Calculated properties

SevenNet-l3i5 (machine-learned potential) gives AuRbS (Cmcm) an atomic volume of 32.3 Å3/atom. In experiments on it, the volume is 29.63 Å³/atom (diffraction).

DFT (LDA) predicts that the (11-20) surface of GeSnSSe (R3m) (4.0 Å film) (remark: doubtful: it includes the strain energy of another functional's geometry) has a surface formation energy of 0.40 J/m^2.

SCAN predicts that a neutral Ti_Al center (site 4 of 5) in Al₁₀MoTi (P312) (cell size N_atoms = 36) has a density of states within about 0.4 eV of the Fermi energy of 0.445 states/eV per atom.

DFT-PBEsol gives the (11-20) surface of rhombohedral BiAlO3 (R3c) (8.0 Å film) a VBM depth below vacuum of 5.74 eV.

DFT (r2SCAN) gives a Se_Br center in Ag₃SBr (R3) (Se doping level: 25%) a calculated maximum bandgap in the neighbourhood of the Fermi energy of 0.886 eV and a calculated energy gap between occupied and unoccupied states of 0.000 eV. Experimentally, Ag3SBr (cubic anti-perovskite, Pm-3m) has a band gap of 0.97 eV (film, photothermal deflection spectroscopy).

SevenNet-l3i5 (machine-learned potential) predicts that a (112̄0) slab of ordered CuGa₀.₅Al₀.₅O₂ (P3̄m1) (7.3 Å thick film) has a surface formation energy of 1.02 J/m^2.

DFT-PBEsol gives a film with its surfaces parallel to the (111) planes of Au₃Li (about 9 Å thick, with mercury in place of the outermost gold) a density of states within about 0.2 eV of the Fermi energy of 0.187 states/eV per atom.

RPBE gives a (111) slab of L12 Co₃Ta (Pm3̄m) (10.4 Å thick film) (remark: doubtful: it includes the strain energy of another functional's geometry) a surface formation energy of 2.53 J/m^2.